First-principles data

Compound	Space group	Case	Method	Result	expt.
BiMnO2S	Fmm2	-	rev-vdW-DF2	mass density 7.549 g/cm3; average nearest-neighbour interatomic distance 2.156 Å; lattice parameter a 8.259 Å; b-axis lattice constant 9.336 Å; c 7.486 Å; average distance from the Mn site to its 5 nearest neighbors 2.049 Å	-
SnI2	C2/m	-	rVV10	mass density 4.995 g/cm3; average nearest-neighbour interatomic distance 3.235 Å; lattice parameter a 7.863 Å; b-axis lattice constant 4.540 Å; c 6.939 Å; conventional unit-cell parameter β 90.03 °	SnI2 (monoclinic, C2/m): density = 5.29 g/cm³ (293 K)
AsFeO$_2$S	Pmm2	-	rev-vdW-DF2	mass density 4.529 g/cm3; average nearest-neighbour interatomic distance 1.983 Å; lattice parameter a 3.413 Å; b-axis lattice constant 4.221 Å; c 4.957 Å; average distance from the As site to its 8 nearest neighbors 2.648 Å	-
GaBAs$_2$	P3m1	-	DFT (PBEsol)	mass density 5.356 g/cm3; average nearest-neighbour interatomic distance 2.197 Å; lattice parameter a 3.658 Å; c 12.33 Å; As-site bond distance averaged over the first neighbor shell 2.253 Å	-
low-cristobalite AlPO4	C2221	-	DFT (PBE)	mass density 2.136 g/cm3; average nearest-neighbour interatomic distance 1.573 Å; lattice parameter a 7.257 Å; b-axis lattice constant 7.271 Å; c 7.186 Å; minimum Al–neighbor distance d$_{min}$ 1.749 Å	density = 2.28 g/cm³ (orthorhombic (pseudotetragonal), calculated from X-ray cell), a = 7.103, b = 7.096, c = 7.011 Å (orthorhombic alpha-cristobalite type, C2221 setting, powder XRD, on the paper's own axes)
Mg$_2$ScVO$_6$	Cc	-	DFT (PBE)	mass density 3.343 g/cm3; average nearest-neighbour interatomic distance 1.900 Å; lattice parameter a 11.04 Å; b-axis lattice constant 7.955 Å; c 5.819 Å; conventional unit-cell parameter β 110.8 °	-
ZnN2O6	Pa-3	-4.5% biaxial strain in the (110) plane	DFT (PBEsol)	mass density 3.125 g/cm3; average nearest-neighbour interatomic distance 1.347 Å; minimum first-shell distance around N 1.254 Å; d$_{max}$ from N to its first coordination shell 1.261 Å; out-of-plane strain ε$_⊥$ for the (110) orientation 4.864 %	-
FeAl	Pm-3m	+0.8% biaxial strain in the (001) plane	DFT (PBE)	mass density 5.750 g/cm3; average nearest-neighbour interatomic distance 2.495 Å; minimum first-shell distance around Al 2.495 Å; d$_{max}$ from Al to its first coordination shell 2.495 Å; out-of-plane strain ε$_⊥$ for the (001) orientation -0.824 %	unstrained FeAl (Pm-3m): density = 5.56 g/cm³